First-principles data

Calculations on the cesium gold telluride CsAuTe (space group Pmma, no. 51) ((001) biaxial strain, ε = -1.2%) with PBEsol yield a volume of 38.1 Å³ per atom. When unstrained CsAuTe (Pmma) is measured, the volume is 39.55 Å³/atom (diffraction). With PET-OMat-S (machine-learned potential), we obtain for the hafnium zirconium molybdenum oxide HfZr₂MoO₈ (space group Pmm2, no. 25) a lowest optical phonon at the zone centre (negative if imaginary) of 60.04 cm⁻¹.